Computed values

- Cs₄Re₆Se₁₃ (C2/c), Os substitutional on Re (Os(Re)) (site 2 of 3), 1 in 12: HISS theoretical maximum gap around the Fermi energy 1.359 eV, theoretical highest occupied to lowest unoccupied eigenvalue gap 1.359 eV, net magnetic moment of the simulation cell (spin only) 1 μB, maximum local spin moment 0.314 μB
- BaNCOI (Pnma), (001) surface, 17.7 Å film: TM VBM depth below vacuum 5.74 eV
- Co, (0001)-oriented film, about 10 Å thick: LDA WF 5.39 eV
- BaNiGe (Pnma): r²SCAN+rVV10 cell volume per atom 24.7 Å³/atom [measured: volume = 25.03 Å³/atom (293 K, diffraction)]